With LDA+U, we obtain for cobalt monoxide (space group I-4m2) a magnetic moment of 0.00 μB/atom.
With LDA, we obtain for boron nitride (space group P6_3/mmc) a theoretical minimum direct band gap of 3.244 eV. As measured, BN (hexagonal (layered), P63/mmc) has a smallest direct gap of 6.42 eV (film, 300 K, photocurrent excitation spectroscopy).
With GGA-PBEsol, we obtain for Sn3Ge3Si4 (space group Imm2) ((001)-plane biaxial strain: -1.5%) a density of electronic states g(E) within roughly 0.2 eV on either side of the Fermi level of 0.083 states/eV per atom, an E_strain of 4.198 meV atom⁻¹ and a mean in-plane normal stress in the tension-positive convention of -1.682 GPa.
With GW (G₀W₀@PBE), we obtain for AlGa3P4 (space group Amm2) ((001)-plane biaxial strain: -0.75%) a theoretical minimum direct band gap of 2.182 eV.
With PET-MAD-S 1.6 (machine-learned potential), we obtain for Al5CuNbTi (space group P4/mmm) a C44 of 87.25 GPa, a VRH Poisson's ratio of 0.200, an aggregate compressional wave velocity V_P of 7.079 km/s, an isotropic aggregate V_S of 4.336 km/s and an elastic-constant Debye temperature T_D of 573.6 K.
With GGA-PBE, we obtain for Ge3Sc2Se3Te3 (space group C2/m) an E_f of -0.64 eV atom⁻¹.
With LDA, we obtain for Ba2NiWO6 (space group Fm-3m) a largest single-site spin moment (m_max) of 1.576 μ_B. When it is measured, the ordered moment is 2.3 μB (perovskite, for Ni, neutron diffraction).
Calculations on AlInAs2 (space group P4/mmm) with PET-OMat-S (machine-learned potential) yield a volume of 21.3 A^3/atom.